r²SCAN predicts that YScAlN3 in Pm has a formation energy per atom of -1.70 eV per atom. MACE-MPA-0 (machine-learned potential) predicts that InAlSn2O6 in R3 has a formation energy per atom of -1.86 eV per atom. PBE+U gives Rb4CuFeF8 in I4/mcm a formation energy per atom of -2.69 eV per atom. r2SCAN+rVV10 predicts that AgCuSn in P3m1 (remark: doubtful: it includes the strain energy of another functional's geometry) has a formation energy per atom of 0.23 eV per atom. GGA-PBE predicts that Pb2HfNbO6 in I4mm (remark: doubtful: it includes the strain energy of another functional's geometry) has a formation energy per atom of -2.28 eV per atom. MACE-MPA-0 (machine-learned potential) predicts that BaSiSb2 in P3m1 has a formation energy per atom of -0.01 eV per atom. Measurements on In2O3 (Ia-3) find a formation enthalpy of -925.8 kJ/mol (298 K, Kubaschewski thermochemical tables). r²SCAN predicts that In2O3 in Pnma has a formation energy per atom of -1.65 eV per atom. Experimentally, HgS (phase not stated) has a formation enthalpy of -58.2 kJ/mol (298 K). GGA-PBEsol predicts that HgS in P6_3/mmc has a formation energy per atom of 0.03 eV per atom. LDA predicts that NaAgNb2O6 in R3 has a formation energy per atom of -2.63 eV per atom. PBE+D3(BJ) gives AlB2N2P in Cm a formation energy per atom of -0.46 eV per atom. GGA-PBEsol predicts that NiRhCo2 in R-3m has a formation energy per atom of 0.09 eV per atom. GGA-PBE predicts that B2 IrZr has a formation energy per atom of -0.78 eV per atom.